First-principles data

At the SevenNet-0 (machine-learned potential) level, the Al-In compound Al<sub>3</sub>In [#221] shows a volume of 19.4 Å³ per atom.
According to GGA-PBE, the (11-20) surface of Co-Cu compound CoCu [#187] (film thickness 4.9 Å) has a work function Φ of 3.83 eV.
At the PBE+D3(BJ) level, a sheet of 3R-NbSe2 [R3m] (4 layers) shows a work function Φ of 5.55 eV. As measured, NbSe2 (P63/mmc) has a work function of 5.9 eV.
According to r²SCAN+D3(BJ), the sodium lithium tantalum oxide NaLiTa<sub>2</sub>O<sub>6</sub> [#146] has a relative permittivity ε<sub>r</sub> (electronic contribution, averaged over directions) of 3.711, a directionally averaged long-wavelength refractive index of 1.926 and a n<sub>e</sub> − n<sub>o</sub> of -0.321.
At the r²SCAN level, the (10-10) surface of Hf-Os compound HfOs<sub>2</sub> [#194] (film thickness 13.5 Å) shows a theoretical energy band gap of 0.00 eV. Measurements on bulk HfOs2 (P63/mmc) find a band gap of 0 eV (a metal, no gap).
According to LDA, Li4SiGe3O10 [P1] has a volume of 11.8 Å³ per atom.
According to GGA-PBEsol, the (010) surface of tungsten manganese boride WMn<sub>2</sub>B<sub>4</sub> [#71] (film thickness 7.7 Å) has a total magnetic moment per atom of 0.60 μB/atom.
According to GGA-PBE, DyLaRu<sub>6</sub>BC<sub>3</sub> [#187] has a total magnetic moment per atom of 0.42 μB/atom.
At the r²SCAN+D3(BJ) level, a sheet of Zn3SiSe [P3m1] (1 layer) (remark: doubtful) shows a work function Φ of 4.62 eV.
At the AM05 level, the (100) surface of GaAl2P2N [Imm2] (3.6 Å film) shows a conduction band minimum below the vacuum level of 3.98 eV.
At the PBE0@PBE level, the (100) surface of Cs2Se3 [Cmc21] (4.1 Å film) shows a conduction band minimum below the vacuum level of 2.39 eV.
At the GGA-PBEsol level, S substituting for F in alpha-CsHF2 [I4/mcm] (1 in 16) shows an a of 6.165 Å, a c of 7.822 Å, a mean dopant–nearest-neighbour distance of 1.633 Å and a change in cell volume per atom of 3.774 %.
According to GGA-PBE, the (100) surface of Li-Ag compound Li<sub>2</sub>Ag<sub>5</sub> [#12] (film thickness 14.6 Å) has an average nearest-neighbor distance of 2.806 Å, a film thickness measured between the outermost atomic centers of 13.51 Å and a min. internuclear distance of 2.749 Å.
According to PET-OMat-S (machine-learned potential), a neutral B vacancy in Mg6Zn2BN [P4/mmm] (40-atom cell, from the pure elements) has an E<sub>form</sub> of -1.54 eV.
At the GGA-PBE level, a neutral C vacancy (site 1 of 4) in TiSi3C4 [R3m] (32-atom cell, from the pure elements) (remark: doubtful: it includes the strain energy of another functional's geometry) shows an E<sub>form</sub> of 2.09 eV.
At the GGA-PBE level, the (100) surface of In3AsSb2 [I-4m2] (6.9 Å film) shows an ionization potential (IP) of 4.62 eV.
According to PBE0, HfTiGe<sub>2</sub>O<sub>8</sub> [#71] has a theoretical maximum bandgap in the neighbourhood of the Fermi energy of 3.928 eV and a theoretical energy gap between occupied and unoccupied states of 3.928 eV.
At the GGA-PBE level, the (11-20) surface of In-Au-Ni-Sn compound InAuNiSn [#156] (film thickness 6.2 Å) shows a work function Φ of 4.49 eV.
At the GGA-PBEsol level, the (10-10) surface of GaN (gallium nitride) (film thickness 13.9 Å) shows an ionization potential (IP) of 5.76 eV. Measurements on GaN (P63mc) find an ionisation energy of 7.5 eV (p-type; sum of electron affinity and band gap).
According to GGA-PBEsol, the point defect F<sub>i</sub><sup>0</sup> in gallium aluminum oxide GaAlO<sub>3</sub> [#155] (40-atom simulation cell) has a total magnetic moment per cell of 1 μ_B and a highest spin magnetic moment among all atomic sites of 0.236 μ_B.
At the MACE-MPA-0 (machine-learned potential) level, the hafnium titanium carbide HfTi<sub>2</sub>C<sub>3</sub> [#164] shows a bulk modulus of 253 GPa.
According to PBE+D3(BJ), copper aluminate spinel (remark: doubtful) has a density of states within about 0.4 eV of the Fermi energy of 0.446 states/eV per atom and a spin polarisation of the electronic states near the Fermi level of -76.98 %.
At the HSE06@PBE level, MgSiO3 [C2/m] shows a theoretical energy band gap of 6.29 eV. When MgSiO3 (enstatite, Pbca) is measured, the band gap is 8.8 eV (300 K, normal-incidence specular reflectance).
According to GGA-PBE, P substituting for Si (site 8 of 8) in Si8C7Ge [Pm] (12.5% P) has an a of 7.581 Å, a b-axis length of 3.200 Å, a c of 7.601 Å, a mean dopant–neighbour distance over the 3 closest atoms of 1.880 Å and a change in cell volume per atom of -0.276 %.